Task: estimate the the Hubbard-I limit (on PBEsol, with multiplets scaled to measurement) result for PrSbTe (space group P4/nmm, No. 129).
Answer: f-ion oxidation state (Hubbard-I) 3 and Hubbard-I excitation energy for fⁿ → fⁿ⁺¹ + valence-band hole 2.9 eV